{"formula": "InAl4P4Sb", "sg": "R3m", "case": "+1% biaxial strain in the (0001) plane", "xc": "PET-OMAD-S (machine-learned potential)", "mean atomic volume [Å^3/atom]": 23}
{"formula": "MoSn2S6", "sg": "P-31m", "xc": "vdW-DF2", "mean atomic volume [Å^3/atom]": 25}
{"formula": "C5FeO5", "sg": "C2/c", "case": "+2.4% biaxial strain in the (100) plane", "xc": "PET-MAD-S 1.6+D3(BJ) (machine-learned potential)", "mean atomic volume [Å^3/atom]": 16, "measured": "unstrained C5FeO5 (C2/c): volume 16.01 Å³/atom (diffraction)"}
{"formula": "Mg2Cd6S5Se3", "sg": "P3m1", "xc": "PET-OMat-S (machine-learned potential)", "mean atomic volume [Å^3/atom]": 27}